Calculated properties

Formula & Space group & Case & Functional & Result & experiment \\
\hline
Ca$_3$S$_2$Se & P-3m1 & - & DFT-r2SCAN & atomic volume 24.2 Å³ per atom & - \\
Cs2TiBr6 & Fm-3m & - & PET-OMat-S+D3(BJ) (machine-learned potential) & atomic volume 34.2 Å³ per atom & - \\
ordered Al$_{1.5}$Ga$_{0.5}$O$_3$ & Pc & uniaxial [010] strain of +2%, laterally clamped & AM05 & calculated band gap E$_g$ 4.31 eV & Al1.5Ga0.5O3 (alloy, R-3c): band gap = 7.88 eV (film, XPS energy-loss onset) \\
NbCuNi6 & Cmmm & - & r2SCAN+SOC & atomic volume 11.4 Å³ per atom & - \\
Cu$_2$Ti$_3$ & I4/mmm & pressurized to 4 GPa & DFT-HSE06 & atomic volume 14.5 Å³ per atom & - \\
RbNa2Sc3S6 & Cm & - & HSE12 & atomic volume 22.0 Å³ per atom & - \\
PtCuAl2 & Fm-3m & - & DFT-PBEsol & atomic volume 13.6 Å³ per atom & - \\
Ga$_2$In$_2$N$_3$As & Pm & - & PET-OMAD-S (machine-learned potential) & S-wave velocity of the polycrystalline material 2.740 km s⁻¹; θ$_D$ from elastic constants 364.1 K & - \\